Calculated properties

[PW91] wurtzite ZnSe [P63mc, no. 186] (remark: without LO-TO splitting): highest zone-center phonon = 221 cm⁻¹; vs lab value: ZnSe (zinc blende, F-43m): highest zone-centre phonon = 205 cm⁻¹ (powder, 300 K, Raman scattering)
[SevenNet-l3i5 (machine-learned potential)] trigonal Zn3SeTe2 [P-3m1, no. 164] (remark: without LO-TO splitting): highest zone-center phonon = 134 cm⁻¹
[MACE-MPA-0 (machine-learned potential)] tetragonal ordered PbZr0.5Ti0.5O3 [I4/m, no. 87] (remark: without LO-TO splitting): highest zone-center phonon = 750 cm⁻¹
[r2SCAN+rVV10] 1T-PtSe2 [P-3m1, no. 164] (remark: doubtful: it relaxed to a cell whose proportions differ from the given one's by over 8%; without LO-TO splitting): highest zone-center phonon = 227 cm⁻¹
[DFT (PBE)] cubic PtMg2 [Fm-3m, no. 225] (remark: without LO-TO splitting): highest zone-center phonon = 269 cm⁻¹
[PET-OMat-S (machine-learned potential)] LaMnCrGe2 [I-4m2] (remark: not the ground state; without LO-TO splitting): highest zone-center phonon = 267 cm⁻¹
[DFT (PBEsol)] bct Si [I4/mmm] (remark: without LO-TO splitting): highest zone-center phonon = 533 cm⁻¹; vs lab value: Si (diamond, Fd-3m): highest zone-centre phonon = 520.2 cm⁻¹ (single crystal, 298 K, Raman scattering)
[DFT-LDA] ReSSe [P-3m1] (remark: without LO-TO splitting): highest zone-center phonon = 384 cm⁻¹
[MACE-MPA-0 (machine-learned potential)] monoclinic MgTiS3 [Cm, no. 8] (remark: without LO-TO splitting): highest zone-center phonon = 417 cm⁻¹
[DFT-LDA] h-ScN (remark: without LO-TO splitting): highest zone-center phonon = 519 cm⁻¹; vs lab value: ScN (Fm-3m): highest zone-centre phonon = 340.7 cm⁻¹ (film, spectroscopic ellipsometry)
[SevenNet-0 (machine-learned potential)] trigonal LiSrLaSn3O9 [P3m1, no. 156] (remark: without LO-TO splitting): highest zone-center phonon = 803 cm⁻¹
[SevenNet-0 (machine-learned potential)] tetragonal ordered W0.75Mo0.25O3 [P4/mmm, no. 123] (remark: without LO-TO splitting): highest zone-center phonon = 953 cm⁻¹
[DFT (PBEsol)] zinc-blende ZnS [F-43m, no. 216], under biaxial strain of -1% in the (001) plane (remark: without LO-TO splitting): highest zone-center phonon = 288 cm⁻¹; vs lab value: unstrained ZnS (F-43m): highest zone-centre phonon = 277 cm⁻¹ (Raman scattering at room temperature)
[SevenNet-0 (machine-learned potential)] trigonal Ca3O2Se [P-3m1, no. 164] (remark: without LO-TO splitting): highest zone-center phonon = 377 cm⁻¹
[DFT-LDA] trigonal ordered InP0.5As0.5 [P3m1, no. 156], ε_[0001] = -1%, uniaxial (remark: without LO-TO splitting): highest zone-center phonon = 315 cm⁻¹
[DFT-LDA] orthorhombic ordered Hg0.5Zn0.5S0.5Se0.5 [Pmm2, no. 25] (remark: without LO-TO splitting): highest zone-center phonon = 286 cm⁻¹
[DFT-LDA] TiSnSe4 [P3m1] (remark: without LO-TO splitting): highest zone-center phonon = 275 cm⁻¹
[MACE-MPA-0 (machine-learned potential)] tetragonal ordered W0.5Mo0.5O3 [P4/mmm, no. 123] (remark: without LO-TO splitting): highest zone-center phonon = 832 cm⁻¹
[PET-MAD-S 1.6+D3(BJ) (machine-learned potential)] trigonal ordered In0.5Ga0.5S0.5Se0.5 [P-3m1, no. 164], under biaxial strain of +3.6% in the (0001) plane (remark: without LO-TO splitting): highest zone-center phonon = 290 cm⁻¹
[DFT (PBEsol)] wurtzite InSb, +2.25% [0001]/[11-20] shear strain (remark: without LO-TO splitting): highest zone-center phonon = 175 cm⁻¹; vs lab value: unstrained InSb (F-43m): highest zone-centre phonon = 179.5 cm⁻¹ (300 K, THz-TDS and far-FTIR reflectivity)
[PET-OMAD-S+D3(BJ) (machine-learned potential)] trigonal Sn3TiS2Se6 [P-3m1, no. 164] (remark: without LO-TO splitting): highest zone-center phonon = 336 cm⁻¹
[r2SCAN meta-GGA] rutile TiO2 [P42/mnm] (remark: without LO-TO splitting): highest zone-center phonon = 812 cm⁻¹; vs lab value: highest zone-centre phonon = 826 cm⁻¹ (rutile, Raman-active B2g mode)
[SevenNet-0 (machine-learned potential)] trigonal Ca2PbBr6 [P-3m1, no. 164] (remark: without LO-TO splitting): highest zone-center phonon = 170 cm⁻¹
[PET-OMat-S (machine-learned potential)] tetragonal Mn6Ni2CN [P4/mmm, no. 123] (remark: without LO-TO splitting): highest zone-center phonon = 692 cm⁻¹
[DFT (PBE)] orthorhombic FeTeSe [Pmn21, no. 31] (remark: without LO-TO splitting): highest zone-center phonon = 277 cm⁻¹
[DFT (PBE)] villiaumite (NaF), under biaxial strain of -1% in the (111) plane (remark: without LO-TO splitting): highest zone-center phonon = 238 cm⁻¹; vs lab value: unstrained NaF (Fm-3m): highest zone-centre phonon = 250.5 cm⁻¹
[PET-OMat-S (machine-learned potential)] rhombohedral NaCrSe2 [R-3m, no. 166] (remark: without LO-TO splitting): highest zone-center phonon = 256 cm⁻¹
[DFT (PBE)] orthorhombic ordered Hg0.5Zn0.5Se0.5Te0.5 [Pmm2, no. 25] (remark: without LO-TO splitting): highest zone-center phonon = 171 cm⁻¹
[rev-vdW-DF2] hexagonal MoSeTe [P63mc, no. 186], at a pressure of 2 GPa (remark: without LO-TO splitting): highest zone-center phonon = 319 cm⁻¹
[DFT (PBE)] cubic YAlO3 [Pm-3m, no. 221], lattice parameters set to LaAlO3 values (remark: without LO-TO splitting): highest zone-center phonon = 648 cm⁻¹
[DFT (PBE)] trigonal CsAu3SbCl [P3m1, no. 156] (remark: without LO-TO splitting): highest zone-center phonon = 209 cm⁻¹
[DFT (PBEsol)] Cd4SSeTe2 [Pm], +1.5% biaxial strain in the (001) plane (remark: without LO-TO splitting): highest zone-center phonon = 253 cm⁻¹